Computed values

HfS2, sheet, +3% in-plane biaxial strain
functional: MS2
remark: without LO-TO splitting
highest optical phonon frequency at Γ: 312 cm^-1

CdHgSeTe (R3m, No. 160), +3% equibiaxial strain in (0001), other strain components zero
functional: PET-MAD-S 1.6 (machine-learned potential)
remark: without LO-TO splitting
highest optical phonon frequency at Γ: 147 cm^-1

CuInBr2I2 (P2/m, No. 10)
functional: MACE-MPA-0+D3(BJ) (machine-learned potential)
remark: without LO-TO splitting
highest optical phonon frequency at Γ: 203 cm^-1

PbSrPt2O6 (P-6m2)
functional: MACE-MPA-0 (machine-learned potential)
remark: without LO-TO splitting
highest optical phonon frequency at Γ: 598 cm^-1

PbGeSi2O8 (C2, No. 5)
functional: SevenNet-0 (machine-learned potential)
remark: without LO-TO splitting
highest optical phonon frequency at Γ: 1017 cm^-1

SrAlSn (P63/mmc), on the lattice of SrGaSn
functional: MACE-MPA-0 (machine-learned potential)
remark: without LO-TO splitting
highest optical phonon frequency at Γ: 278 cm^-1

HgCl2 (R-3m)
functional: vdW-DF-C09
remark: without LO-TO splitting
highest optical phonon frequency at Γ: 230 cm^-1

W3Ni2 (P4/mmm, No. 123)
functional: SevenNet-0 (machine-learned potential)
remark: without LO-TO splitting
highest optical phonon frequency at Γ: 239 cm^-1

trigonal Te (P3121, No. 152), +1% biaxial strain parallel to (10-10)
functional: PBEsol+D3
remark: without LO-TO splitting
highest optical phonon frequency at Γ: 123 cm^-1
measured: unstrained Te (hexagonal (trigonal) tellurium, P3121): highest zone-centre phonon 141.1 cm⁻¹ (Raman)

ThAu2Al2 (P4/nmm, No. 129), -0.75% biaxial strain parallel to (110)
functional: PET-OMat-S (machine-learned potential)
remark: without LO-TO splitting
highest optical phonon frequency at Γ: 340 cm^-1

wurtzite BN
functional: r2SCAN+D3(BJ)-ATM
remark: without LO-TO splitting
highest optical phonon frequency at Γ: 1148 cm^-1
measured: BN (hexagonal, AA' stacking, P63/mmc): highest zone-centre phonon 1366 cm⁻¹ (Raman spectroscopy)

TiSe (P63/mmc, No. 194)
functional: SevenNet-l3i5 (machine-learned potential)
remark: without LO-TO splitting
highest optical phonon frequency at Γ: 204 cm^-1

SnGe2SiO8 (Immm, No. 71)
functional: PET-MAD-S 1.6 (machine-learned potential)
remark: without LO-TO splitting
highest optical phonon frequency at Γ: 879 cm^-1

Ge3N4 (I-43d, No. 220)
functional: LDA
remark: without LO-TO splitting
highest optical phonon frequency at Γ: 854 cm^-1
measured: Ge3N4 (Fd-3m): highest zone-centre phonon 854 cm⁻¹ (polycrystal, Raman)

Al4P2AsSb (Cm, No. 8)
functional: GFN1-xTB (tight binding)
remark: without LO-TO splitting
highest optical phonon frequency at Γ: 415 cm^-1

WO3 (Pm-3m), +1% biaxial strain in the (001) plane
functional: PBEsol
remark: without LO-TO splitting
highest optical phonon frequency at Γ: 579 cm^-1

ZrSiC2 (R3m, No. 160)
functional: PET-MAD-S 1.6+D3(BJ) (machine-learned potential)
remark: without LO-TO splitting
highest optical phonon frequency at Γ: 789 cm^-1

elpasolite K2NaFeF6
functional: PBE
remark: without LO-TO splitting
highest optical phonon frequency at Γ: 508 cm^-1

Y4As2Se3 (P-6m2)
functional: r²SCAN
remark: without LO-TO splitting
highest optical phonon frequency at Γ: 243 cm^-1

ordered Sn0.5Ge0.125Si0.375 (R3m, No. 160)
functional: PET-OMat-S (machine-learned potential)
remark: without LO-TO splitting
highest optical phonon frequency at Γ: 433 cm^-1

Co5NiSi3 (Amm2, No. 38)
functional: MACE-MPA-0 (machine-learned potential)
remark: without LO-TO splitting
highest optical phonon frequency at Γ: 446 cm^-1

ZrMoN2 (P-6m2)
functional: MACE-MPA-0 (machine-learned potential)
remark: without LO-TO splitting
highest optical phonon frequency at Γ: 488 cm^-1

NaBiO2 (P21/m)
functional: PBE
remark: without LO-TO splitting
highest optical phonon frequency at Γ: 503 cm^-1

ThSn (Pm-3m)
functional: PET-OMat-S (machine-learned potential)
remark: without LO-TO splitting
highest optical phonon frequency at Γ: 110 cm^-1

TiRuO4 (P21/c, No. 14)
functional: MACE-MPA-0 (machine-learned potential)
remark: without LO-TO splitting
highest optical phonon frequency at Γ: 609 cm^-1

RuCoAl2 (I4/mmm, No. 139)
functional: MACE-MPA-0 (machine-learned potential)
remark: without LO-TO splitting
highest optical phonon frequency at Γ: 360 cm^-1

TiCo2NiSi2 (Pmc21, No. 26)
functional: PET-OMat-S (machine-learned potential)
remark: without LO-TO splitting
highest optical phonon frequency at Γ: 416 cm^-1

Pb2ZrHfO6 (P4/mmm)
functional: SevenNet-l3i5 (machine-learned potential)
remark: without LO-TO splitting
highest optical phonon frequency at Γ: 778 cm^-1

ZrMoGeSi3 (Amm2, No. 38)
functional: PET-OMat-S (machine-learned potential)
remark: without LO-TO splitting
highest optical phonon frequency at Γ: 300 cm^-1

C15 CaPd2, under 3 GPa pressure
functional: PBE
remark: without LO-TO splitting
highest optical phonon frequency at Γ: 256 cm^-1

ZrNb3Si2Ge2 (Pmm2, No. 25)
functional: PET-OMat-S (machine-learned potential)
remark: doubtful: it relaxed to a cell whose proportions differ from the given one's by over 8%; without LO-TO splitting
highest optical phonon frequency at Γ: 343 cm^-1

ZrSiS (P4/nmm)
functional: PBE
remark: without LO-TO splitting
highest optical phonon frequency at Γ: 341 cm^-1
measured: highest zone-centre phonon 347 cm⁻¹ (tetragonal PbFCl-type, single crystal, 300 K, Raman spectroscopy)